Formula  Symmetry  Case  expt.  Functional  Remark  Result
ZnHgBe2Se4  Cm, #8  [100], [010] shear strain component = +5.4%  -  HISS  -  theoretical direct band gap 2.439 eV
PtCsH2  Cmcm, #63  -  -  r²SCAN  -  mass density 6.158 g/cm^3; mean nearest-neighbour distance 2.057 Å; length of lattice vector a 5.744 Å; lattice constant b 11.60 Å; lattice parameter c 5.341 Å; average of the 8 shortest interatomic distances from the Cs site 3.273 Å
InZr3  P63/mmc, #194  -  -  PET-OMAD-S (machine-learned potential)  -  stiffness matrix element C44 40.66 GPa; ν_VRH 0.316; polycrystalline longitudinal elastic wave velocity v_l 4.553 km/s; v_t (polycrystal) 2.362 km/s; Debye temperature derived from elastic moduli 282.7 K
SnZrSe2Te2  P3m1, #156  -  -  LDA  -  heat of formation -0.64 eV atom⁻¹
NbZr3N4  Pmm2, #25  -  -  PBEsol  -  λ 0.426; electronic mean free path ℓ at 300 K 6.402 nm
EuPtSn2Si  I4mm  -  -  PET-OMat-S (machine-learned potential)  -  minimum optical phonon frequency ω_min at the Γ point (imaginary modes negative) 59.32 cm^-1
Sc2GeS4  C2/m  -  -  HSE06  -  theoretical direct band gap 1.635 eV
GaInLi2S3Se  P1, #1  -  -  PET-OMat-S+D3(BJ) (machine-learned potential)  -  V/N 21.6 Å³ per atom
InS  R-3m, #166  biaxial ε_∥ = -2%, (0001) plane  unstrained InS (Pnnm): highest zone-centre phonon 317.6 cm⁻¹ (single crystal, 300 K, Raman scattering)  PET-OMAD-S+D3(BJ) (machine-learned potential)  without LO-TO splitting  maximum zone-center phonon frequency (no LO-TO splitting) 327 cm^-1
ordered In0.5Ga0.5N  R3m, #160  biaxial ε_∥ = -1%, (0001) plane  -  PET-OMAD-S (machine-learned potential)  -  energy relative to the unstrained structure 2.635 meV per atom; mean in-plane stress (negative in compression) -3.119 GPa
AlBN2  P-4m2, #115  biaxial ε_∥ = -1%, (001) plane  -  HSE06  -  theoretical VBM–CBM gap 3.84 eV
IrB  P63/mmc, #194  -  -  MACE-MPA-0 (machine-learned potential)  -  minimum optical phonon frequency ω_min at the Γ point (imaginary modes negative) 126.9 cm^-1
CuRhZrSc  F-43m, #216  biaxial ε_∥ = +2.25%, (001) plane  -  HISS  -  V/N 17.6 Å³ per atom
Zn2CdO3  Cmc21, #36  -  -  HSE06  -  theoretical VBM–CBM gap 1.80 eV
AlIn4CuTe8  P-42m, #111  -  -  PBEsol  doubtful  κ_L along the c axis at 300 K 1.821 W/m·K
Al2Ir3Sc  P4/mmm, #123  -  -  HISS  -  theoretical VBM–CBM gap 0.00 eV
TiCu2Al  P4/mmm  -  -  LDA  -  electronic density of states near the Fermi level (within about 0.2 eV) 0.818 states/eV per atom; mean carrier speed at the Fermi energy 3.343 10⁵ m/s
ZnCo4V3  R-3m, #166  -  -  PBEsol  -  net magnetization 0.62 Bohr magnetons per atom
Al3PdSr3Ge2  P-62m, #189  -  -  r²SCAN  -  mass density 4.764 g/cm^3; mean nearest-neighbour distance 2.909 Å; length of lattice vector a 7.223 Å; lattice parameter c 4.594 Å; average of the 15 shortest interatomic distances from the Sr site 3.433 Å
ZrBi2PbO6  R3, #146  -  -  HSE06  -  theoretical direct band gap 3.576 eV
NbBiPb2O6  R3, #146  in the Sn2BiNbO6 lattice  -  HSE06  -  theoretical VBM–CBM gap 3.15 eV
ordered ZnS0.25Se0.75  P3m1, #156  biaxial ε_∥ = -1%, (0001) plane  -  HSE06  -  V/N 22.0 Å³ per atom
PbThRbCsS4  P2/m, #10  -  -  B1WC  -  theoretical direct band gap 2.952 eV
Ag3Sc2  I4/mmm, #139  under 2.5 GPa  -  HSE06  without LO-TO splitting  maximum zone-center phonon frequency (no LO-TO splitting) 240 cm^-1